Within PBE, YGe2NbO8 (space group I-4) is found to have a calculated E_gap of 2.92 eV.
Within PBEsol, ordered MgTe0.75Se0.25 (space group P-43m) is found to have a volume per atom of 31.4 Å^3/atom.
Within r²SCAN, L10 TiGa (space group P4/mmm) (+1.2% uniaxial strain along [001]) is found to have a frequency of the lowest Γ-point optical mode (negative values denote imaginary frequencies) of 197.9 cm^-1.
Within PBEsol, dolomite-type BaB2TiO6 (space group R-3) is found to have a calculated E_gap of 2.51 eV.
Within PBEsol, Li2BiPF12 (space group P-1) is found to have a formation energy per atom of -2.41 eV per atom.
Sr2HfGeO6 (space group Fm-3m) was studied in MACE-MPA-0 (machine-learned potential), where its longitudinal wave velocity of the polycrystalline aggregate equals 6.589 km s⁻¹, its S-wave velocity of the polycrystalline material equals 3.813 km s⁻¹ and its θD from elastic constants equals 541.4 K.
In4Te2SeS (space group Pm) was studied in LDA (remark: doubtful: the gap is so narrow that the bands may be crossed or inverted), where its calculated lowest direct band-gap energy E_dir equals 0.110 eV.
Within r²SCAN, In7GaGeSe7 (space group P3m1) is found to have a density of states N(E) averaged over approximately EF ± 0.4 eV of 0.135 states/eV per atom.
Within PBE, rock-salt lead telluride (space group Fm-3m) is found to have a volume per atom of 35.3 Å^3/atom. Measurements on PbTe (Fm-3m) find a volume of 33.60 Å³/atom (diffraction).
Within MS2, B2 TiRu (space group Pm-3m) is found to have a volume per atom of 14.4 Å^3/atom. Measurements on TiRu (Pm-3m) find a volume of 14.47 Å³/atom (diffraction).
VCuO2 (space group P63/mmc) (at 3 GPa) was studied in revPBE, where its density of states N(E) averaged over approximately EF ± 0.2 eV equals 0.645 states/eV per atom, its spin polarization around the Fermi energy equals 99.77 % and its largest atomic spin magnetic moment equals 1.786 Bohr magnetons.
ordered Zr0.5Hf0.5Se2 (space group P-4m2) was studied in PBEsol, where its formation energy per atom equals -1.06 eV per atom.
ordered Cd0.8Zn0.2Te (space group Cm) (-0.5% biaxial strain in the (001) plane) was studied in PBEsol, where its me* equals 0.06 m0.
Within r²SCAN+rVV10, ordered PbSe0.5Te0.5 (space group P21/m) is found to have an average of the 3 shortest interatomic distances from the Pb site of 3.106 angstrom.
VCo2Ge (space group Fm-3m) (at 8 GPa) was studied in PBEsol, where its magnetic moment per atom equals 0.65 μ_B/atom.
γ-germanium nitride (space group Fd-3m) was studied in revTPSS, where its me* equals 0.17 m0.